* burnt lime: HSE06 TO phonon frequency at Γ 277 1/cm [experiment: zone-centre TO phonon 300 cm⁻¹ (infrared)]
* LaNiO₂ in P4/mmm: PBE0 lattice constant a 3.974 Å, c lattice constant 3.330 Å [experiment: a = 3.958, c = 3.363 Å (infinite-layer tetragonal, 300 K, powder XRD)]
* alpha-beryllium dihydride: HSEsol lattice constant a 4.016 Å, cell length b 8.790 Å, c lattice constant 7.550 Å [experiment: a = 4.16, b = 9.082, c = 7.707 Å (diffraction, on the paper's own axes)]
* NaLuS2 in R-3m: AM05 lattice constant a 3.865 Å, c lattice constant 19.921 Å [experiment: a = 3.891 Å (X-ray diffraction)]
* hexaindium heptasulfide in P2₁/m: PBEsol volume per atom 22.6 Å³/atom [experiment: volume 22.86 Å³/atom (diffraction)]
* BaFe2Se3 in Pnma: PBEsol lattice constant a 11.418 Å, cell length b 5.302 Å, c lattice constant 8.890 Å [experiment: a = 11.932, b = 5.437, c = 9.165 Å (300 K, neutron powder diffraction, on the paper's own axes)]
* rock-salt lead monotelluride in Fm3̄m: PBEsol volume per atom 33.4 Å³/atom [experiment: volume 29.18 Å³/atom (diffraction)]
* rock-salt NbC in Fm-3m: r2SCAN heat of formation -0.64 eV per atom [experiment: formation enthalpy -0.72782 eV/atom (298 K)]
* copper iron diselenide in P4̄2m: optB88-vdW heat of formation -0.27 eV per atom
* molybdite (molybdic anhydride): HSE06+D3 (remark: D3 may have made this false) highest zone-center phonon frequency with LO-TO splitting 1110 1/cm
* rock-salt cerium monosulfide: PET-OMATPES (a learned potential that was trained on r2SCAN), at its own relaxed structure and not DFT's heat of formation -2.33 eV per atom [experiment: formation enthalpy -459.4 kJ/mol (298 K)]
* KEuGeS4 in P21: HSE06 heat of formation -1.20 eV per atom
* demicheleite-(I) (bismuth thioiodide): HSE06 volume per atom 33.1 Å³/atom [experiment: volume 29.62 Å³/atom (diffraction)]
* dilead trioxide in P2₁/c, geometry optimized with r2SCAN: DD-r2SCANH with spin-orbit coupling calculated band-gap energy 2.27 eV
* Na₂In₂SiS₆ in Cc: HSE06 volume per atom 25.6 Å³/atom [experiment: volume 24.43 Å³/atom (293 K, diffraction)]
* LuNiC₂ in Amm2: RPBE longitudinal sound speed 5.55 km s⁻¹, shear sound velocity 3.22 km s⁻¹, θ_Debye 460 K [experiment: LuNiC2 (monoclinic CDW superstructure, Cm): Debye temperature 500 K (single crystal, calorimetric, low temperature specific heat)]
* rock-salt lithium bromide: r2SCAN0 bulk modulus B_0 28 GPa [experiment: bulk modulus 23 GPa (298 K)]
* CuSiO₃·H₂O dioptase: HSEsol calculated band-gap energy 4.24 eV [experiment: band gap 3.8 eV (rhombohedral dioptase, hexahydrate, powder, 300 K, UV-VIS reflectance)]
* monoclinic double perovskite strontium yttrium niobate: RPBE ε(0) 45.7 [experiment: static permittivity 32 (ceramic, microwave frequency)]
* full-Heusler Co₂TiSn: revPBE lattice constant a 6.128 Å [experiment: a = 6.072 Å (295 K, X-ray powder diffraction)]
* zinc-blende mercury(II) selenide in F4̄3m: r2SCAN TO phonon frequency at Γ 115 1/cm [experiment: zone-centre TO phonon 121 cm⁻¹ (cubic)]
* Ni2TiSn in Fm-3m: vdW-DF3-opt2 lattice constant a 6.076 Å [experiment: a = 6.095 Å (full-Heusler cubic, powder)]
* Cs2ZnGe3Se8 in P212121: RPBE (remark: it relaxed far from the starting structure) volume per atom 38.8 Å³/atom [experiment: volume 30.14 Å³/atom (293 K, diffraction)]
* sulvanite Cu₃VS₄: revPBE+D3 highest zone-center phonon frequency with LO-TO splitting 446 1/cm
* zinc monoxide: r2SCANh (remark: without LO-TO splitting) ω_max(Γ) 556 1/cm [experiment: highest zone-centre phonon 552 cm⁻¹ (the silent B1 mode, at 10 K, by inelastic neutron scattering, on a single crystal)]
* mullite-type BiMn₂O₅: RPBE bulk modulus B_0 110 GPa [experiment: bulk modulus 138 GPa (synchrotron powder XRD in diamond anvil cell)]
* NaCl-type praseodymium monoarsenide: PBEsol volume per atom 27.1 Å³/atom [experiment: volume 26.96 Å³/atom (diffraction)]
* ZrIrSn in P6̄2c: HSE06 lattice constant a 7.327 Å, c lattice constant 7.352 Å [experiment: a = 7.321, c = 7.322 Å (single crystal, single-crystal X-ray diffraction)]
* rock-salt europium sulphide: vdW-DF2 bulk modulus B_0 48 GPa [experiment: bulk modulus 61 GPa (high-pressure compression)]
* aluminium tungstate in Pbcn: PBE polycrystalline shear modulus G 39.9 GPa, polycrystalline Young's modulus E 98.9 GPa, aggregate Poisson's ratio 0.240, C11 92.9 GPa, C12 26.1 GPa, C13 28.6 GPa
* Sm2Mn3Sb4S12 in C2/m: RPBE (remark: 4f levels left out) calculated band-gap energy 1.10 eV [experiment: optical gap 1.5 eV]
* cubic Laves phase HoIr₂: revPBE+D3 volume per atom 17.3 Å³/atom [experiment: volume 17.60 Å³/atom (diffraction)]